Simulation summary

[r²SCAN] spinel Si3N4: average volume per atom = 8.2 A^3/atom [experimental value: Si3N4 (P63/m): volume = 10.40 Å³/atom (295 K, diffraction)]
[HSE06] Li2PdAt6 in P-31m: calculated direct gap Eg^dir = 0.96 eV
[r²SCAN] CuZn2AlS4 in I-42m: volumetric mass density = 3.83 g/cc, energy above the lowest-energy combination of other phases = 1 meV per atom, cohesive energy of the solid = 3.76 eV per atom
[r2SCAN, initial state alone] In2HSe3I in Cm, element: Se: mean initial-state EB(Se 3d5/2) = 52.63 eV, maximum Se 3d5/2 BE difference between sites (initial-state estimate) = 1.42 eV
[HSE06] Ga2Nb3Br9 in C2/m: calculated electronic band gap = 1.33 eV
[r²SCAN] Rh3S8 in R-3: CIELAB chroma C*ab = 4, lightness L* = 71, CIELAB red–green component = 4, b* value = 0.00, solar absorptance αs (flat surface) = 59 %, light transmittance τv of a layer of thickness 200 nm under daylight illumination = 0.0 %
[r²SCAN] 2H-CuScO2, temperature: 300: lattice thermal conductivity along the most conductive direction at 300 K (BTE, r2SCAN) = 28.64 W m⁻¹ K⁻¹, mean κ_lat at 300 K with no phonon–isotope scattering (r2SCAN phonon BTE) = 23.61 W m⁻¹ K⁻¹, Γ_4ph/Γ_total of heat-carrying phonons at 300 K (r2SCAN, BTE) = 14 %, thermal-conductivity-weighted median phonon mean free path at 300 K from r2SCAN BTE calculations = 107.1 nm
[r²SCAN] Cs2BaF4 in Cmmm: average volume per atom = 30.8 A^3/atom
[r²SCAN] K2Mg(SeO3)2 in R-3m: average volume per atom = 14.8 A^3/atom
[r2SCAN, for the best-conducting or the mean polarisation] BaNb5O8 in P4/m (remark: above a zero of ε1 at 0.70 eV that is too damped to count): first plasmon energy Ep (best-conducting or mean polarisation) = 2.99 eV
[r²SCAN] SrCuSi in P63/mmc: average volume per atom = 22.6 A^3/atom
[r2SCAN+rVV10] Cs3PtGe4 in P42/mcm: volumetric mass density = 4.72 g/cc, energy above the lowest-energy combination of other phases = 177 meV per atom, cohesive energy of the solid = 3.28 eV per atom, electronic density of states at the Fermi level N(EF) = 0.35 per eV per atom
[r2SCAN+rVV10] KI2O5F in Pc: frequency of the lowest Γ-point optical mode = 48 cm⁻¹, maximum zone-center phonon frequency with LO-TO splitting = 875 cm⁻¹, mean infrared-active phonon frequency = 101 cm⁻¹
[r²SCAN] Y2FeN3 in Immm: net spin moment = 0.00 μB/atom
[HSE06] Ba2SeS in R-3m: formation energy per atom = -2.30 eV per atom
[r2SCAN+rVV10] SiC in P63/mmc: volumetric mass density = 2.24 g/cc, energy above the lowest-energy combination of other phases = 564 meV per atom, cohesive energy of the solid = 6.02 eV per atom [experimental value: SiC (phase not stated): cohesive energy = 1227.7 kJ/mol, or 6.3621 eV per atom; SiC (α, P63mc): density = 3.15 g/cm³ (single crystal, whisker)]